{"compound": "tin disulfide (SnS2)", "space_group": "I4/m", "system": "+1.5% uniaxial strain along [001], other dimensions held", "method": "LDA", "energy relative to the unstrained cell [meV/atom]": 1.949, "uniaxial stress, positive in tension [GPa]": 1.525}
{"compound": "Ta3Nb2VN6", "space_group": "Pm", "method": "PBE", "density of states within about 0.4 eV of the Fermi level [states/eV per atom]": 0.120}
{"compound": "Pb2ZrFeO6", "space_group": "Fm-3m", "method": "PBE", "remark": "doubtful", "density of states within about 0.2 eV of the Fermi level [states/eV per atom]": 0.374, "spin polarisation near the Fermi level [%]": -99.97, "largest spin moment on one atom [μB]": 1.553}
{"compound": "Zr2Ag", "space_group": "I4/mmm", "system": "+2% uniaxial strain along [100]", "method": "r²SCAN", "density of states within about 0.2 eV of the Fermi level [states/eV per atom]": 0.507, "mean Fermi velocity [10⁵ m/s]": 4.293}
{"compound": "ordered InTe0.5Se0.5", "system": "atomically thin sheet, +1.5% biaxial strain in its plane", "method": "PBEsol", "calculated smallest direct gap [eV]": 1.155}
{"compound": "Ga5AlN6", "space_group": "Cm", "method": "PBE+D3", "calculated band gap [eV]": 2.15}
{"compound": "In2ScAlO6", "space_group": "R-3", "method": "SevenNet-l3i5 (machine-learned potential)", "shear modulus (Hill average) [GPa]": 81.21, "Young's modulus (Hill average) [GPa]": 205.7, "elastic constant C11 [GPa]": 315.0, "elastic constant C12 [GPa]": 127.6, "elastic constant C13 [GPa]": 66.15, "elastic constant C33 [GPa]": 214.6}
{"compound": "LiAlF4", "space_group": "Cmmm", "method": "GW (G₀W₀@PBE)", "calculated smallest direct gap [eV]": 12.13}
{"compound": "TiNb2CN2", "space_group": "Imm2", "system": "+2.25% uniaxial strain along [001], other dimensions held", "method": "PBE", "density of states within about 0.2 eV of the Fermi level [states/eV per atom]": 0.349}
{"compound": "MnFe2Co", "space_group": "C2/m", "method": "SevenNet-0 (machine-learned potential)", "remark": "doubtful: it relaxed to a cell whose proportions differ from the given one's by over 8%; without LO-TO splitting", "highest zone-center phonon [cm⁻¹]": 359}
{"compound": "ordered In0.5Al0.5N", "space_group": "P3m1", "method": "HSE06", "calculated band gap [eV]": 1.97, "observed": "In0.5Al0.5N (alloy, wurtzite, P63mc): optical gap 2.56 eV (film, sputtered on sapphire, degenerate n-type 10^20-10^21 cm-3, Burstein-Moss shifted)"}
{"compound": "HfWN2", "space_group": "P-6", "method": "SevenNet-l3i5 (machine-learned potential)", "formation energy [eV per atom]": -0.95}
{"compound": "Au7Cu3", "space_group": "C2", "system": "-1.5% biaxial strain in the (100) plane", "method": "SevenNet-l3i5 (machine-learned potential)", "volume [Å³ per atom]": 16.3}
{"compound": "zinc germanium nitride (ZnGeN2)", "space_group": "Pna21", "system": "on the lattice of ZnSiN2", "method": "PBE", "lowest optical phonon at the zone centre (negative if imaginary) [cm⁻¹]": 119.7, "mean electronic relative permittivity": 5.689, "long-wavelength refractive index (mean over directions)": 2.385, "observed": "ZnGeN2 (Pna21): refractive index 2.46 (film, at 632.8 nm, along c, ellipsometry)"}
{"compound": "W2Mo2Se7Te", "space_group": "Pm", "system": "-2% biaxial strain in the (001) plane", "method": "PBE+D3(BJ)", "lattice constant a [Å]": 5.607, "lattice constant b [Å]": 3.241, "lattice constant c [Å]": 13.03, "density [g/cm³]": 8.695, "mean distance to the nearest neighbour [Å]": 2.536, "shortest distance from Mo to its first shell of neighbours [Å]": 2.516}
{"compound": "La2MnFeO6", "space_group": "R-3", "system": "+1% uniaxial strain along [0001]", "method": "PBEsol", "remark": "not the ground state", "volume [Å³ per atom]": 11.7}
{"compound": "Sr2PtTeO6", "space_group": "I4/m", "system": "-0.75% biaxial strain in the (100) plane", "method": "PBE", "remark": "doubtful: the gap is so narrow that the bands may be crossed or inverted", "calculated band gap [eV]": 0.14}
{"compound": "barium disulfide (BaS2)", "space_group": "Cmcm", "method": "PBEsol", "volume [Å³ per atom]": 30.7, "observed": "BaS2 (C2/c): volume 29.04 Å³/atom (diffraction)"}
{"compound": "ordered Hf0.5Zr0.5O2", "space_group": "P-4m2", "system": "+3.6% biaxial strain in the (001) plane, other dimensions held", "method": "HSE06@PBE", "calculated smallest direct gap [eV]": 5.765}
{"compound": "Pb2TiSnO6", "space_group": "R3m", "method": "PBE", "volume [Å³ per atom]": 13.5}
{"compound": "fluorite-type nickel disilicide", "system": "-4.5% uniaxial strain along [001], other dimensions held", "method": "r²SCAN", "density of states within about 0.2 eV of the Fermi level [states/eV per atom]": 0.254, "mean Fermi velocity [10⁵ m/s]": 6.392}
{"compound": "Sb2Te3", "space_group": "R-3m", "system": "-3% biaxial strain in the (0001) plane", "method": "r²SCAN", "calculated band gap [eV]": 0.00, "observed": "unstrained Sb2Te3 (rhombohedral, R-3m): band gap 0.3 eV"}
{"compound": "ordered Sn0.5Ge0.5O2", "space_group": "Cmmm", "system": "-0.5% biaxial strain in the (001) plane", "method": "rigid-ion Morse (force field)", "remark": "without LO-TO splitting", "highest zone-center phonon [cm⁻¹]": 929}
{"compound": "MgZn3S4", "space_group": "P3m1", "method": "AM05", "volume [Å³ per atom]": 20.1}